DFT results

According to mBEEF, LaMoN3 (Cmcm) has a volume of 15.2 Å³/atom.

According to optB88-vdW, Al4CN2O (I-42m, No. 121) (pressure: 12 GPa) has a volume of 10.5 Å³/atom.

According to DFT-LDA, Zn2C (P-3m1) has a volume of 11.9 Å³/atom.

At the DFT (PBEsol) level, PtAlSn (F-43m, No. 216) shows a volume of 19.4 Å³/atom.

According to CAM-B3LYP, GaN (R3m, No. 160) (pressure: 5 GPa) has a volume of 11.1 Å³/atom. Experiment gives GaN (P63mc) at ambient pressure a volume of 11.52 Å³/atom (diffraction).

According to DFT (PBEsol), ScGaAl2N4 (P-42m, No. 111) (+1% (001) biaxial strain) has a volume of 11.7 Å³/atom.

According to r2SCAN meta-GGA, Mg6S5 (C2/m, No. 12) has a volume of 18.5 Å³/atom.

At the r²SCAN+rVV10 level, Ti2SSe3 (P-3m1, No. 164) shows a volume of 21.4 Å³/atom.